With r²SCAN, we obtain for cubic thallous iodide (space group No. 221) a volume per atom of 38.2 A^3/atom. Experimentally, it has a volume of 36.99 Å³/atom (diffraction).
With LDA, we obtain for Cr3Si4As2 (space group C222) a magnetic moment of 0.14 Bohr magnetons per atom.
With SCAN, we obtain for GaAlNP (space group No. 8) ((001) biaxial strain, ε = +1.6%) a calculated direct band gap of 0.566 eV.
Calculations on B2 silver monofluoride ((001) biaxial strain, ε = -2%) with LDA yield a lowest zone-center optical phonon frequency (negative if imaginary) of 186.7 cm⁻¹.
Calculations on SnSi5 (space group No. 156) with GFN1-xTB (tight binding) yield a volume per atom of 23.4 A^3/atom.
With r²SCAN, we obtain for Pt2CoPdSi8 (space group No. 166) (remark: doubtful: it includes the strain energy of another functional's geometry) a ΔEf of -0.35 eV atom⁻¹.
With r²SCAN, we obtain for HfTiN2 (space group P4/mmm) (+1.2% shear strain between [100] and [001]) a D(E) averaged from about 0.2 eV below to about 0.2 eV above EF of 0.396 states/eV per atom, a mean carrier speed at the Fermi energy of 7.598 10⁵ m/s, a strain energy of 0.667 meV atom⁻¹ and a shear stress of 1.733 GPa.
With PET-OMAD-S (machine-learned potential), we obtain for V3Hf2Ta3C8 (space group No. 6) a polycrystalline shear modulus in the Voigt-Reuss-Hill approximation of 166.7 GPa and a polycrystalline Young's modulus (Hill) of 413.6 GPa.
Calculations on TiMoSe2 (space group No. 164) with GGA-PBEsol (remark: doubtful: it includes the strain energy of another functional's geometry) yield a ΔEf of -0.57 eV atom⁻¹.
Calculations on Ga4SbP3As2 (space group No. 8) ((001) biaxial strain, ε = -2%) with GGA-PBEsol yield a lattice parameter along the a axis of 12.49 Å, a lattice constant b of 3.870 Å, a cell length c of 10.36 Å, a density of 4.817 g/cc, a ⟨dNN⟩ of 2.397 Å and a shortest Ga–neighbor distance in the first coordination shell of 2.329 Å.
With GGA-PBEsol, we obtain for Ca2BiH (space group No. 187) (under 6 GPa pressure) a me* of 1.10 m0.
Calculations on Ga5AlAs6 (space group No. 156) with GGA-PBEsol yield a volume per atom of 22.7 A^3/atom.